Calculated properties

GaAlSe3 (Cc, #9) by SevenNet-0 (machine-learned potential) → G_Hill 16.09 GPa, Young's modulus E in the Hill approximation 39.44 GPa, maximum zone-centre vibrational frequency of the computational cell 362.6 cm⁻¹, ν (Hill average) 0.226, vL (polycrystal) 3.270 km s⁻¹, shear sound speed (polycrystalline) 1.946 km s⁻¹
HfNi2Si2 (I4/mmm, #139), +2% uniaxial strain along [001], other dimensions held by LDA → average DOS within approximately ±0.2 eV of the Fermi level 0.548 states/eV per atom, strain-induced change in total energy 4.748 meV atom⁻¹, applied uniaxial stress (σ > 0 for tension) 5.905 GPa
Ru7Pt (P-6m2) by PET-OMAD-S (machine-learned potential) → formation energy from the elements 0.01 eV per atom
Al2Te2ClBr (Cm, #8) by HSE06+BSE → binding energy of the lowest Q = 0 exciton 0.986 eV
Y4AsBiSb2 (Cmmm, #65), -3.6% biaxial strain in the (001) plane by PBEsol → average volume per atom 26.5 Å^3/atom
WS (I41md) by r²SCAN (remark: without LO-TO splitting) → top zone-centre optical mode 413 cm⁻¹
Be3Hg2Se3Te2 (Cm, #8) by PET-OMat-S (machine-learned potential) → G_Hill 24.19 GPa, Young's modulus E in the Hill approximation 62.26 GPa, ν (Hill average) 0.287, vL (polycrystal) 3.570 km s⁻¹, shear sound speed (polycrystalline) 1.951 km s⁻¹, Debye temperature from elastic constants 224.4 K
AgTlSe2O8 (C2/m) by PET-MAD-S 1.6 (machine-learned potential) → compression modulus 32 GPa
Sr2Ta2O7 (Cmcm, #63) by GW (G₀W₀@PBEsol) → theoretical bandgap energy 4.66 eV [lab value: band gap 4.6 eV]
GeSi3O8 (P2/m, #10) by PBEsol → Debye temperature from elastic constants 1021 K
Ti3NbMoAl3 (P4mm, #99) by rMS-RPBEl (remark: doubtful: it includes the strain energy of another functional's geometry) → formation energy from the elements -0.21 eV per atom
Cs4Au2BiSb (Amm2) by HSE06 → average volume per atom 44.2 Å^3/atom
Ti3Ag (P4/mmm, #123) by r²SCAN → lowest optical-branch frequency at the BZ center (negative for an imaginary mode) 110.9 cm⁻¹
Cs2ZnMgI2Br4 (I4/mmm) by HSE06 → theoretical smallest direct gap 2.332 eV, harmonic mean of the directional hole effective masses 0.909 m_e
Al7P5Sb2 (R3m) by PBEsol (remark: without LO-TO splitting) → top zone-centre optical mode 440 cm⁻¹
Rb2AuI (R-3m, #166) by GAM → formation energy from the elements -0.96 eV per atom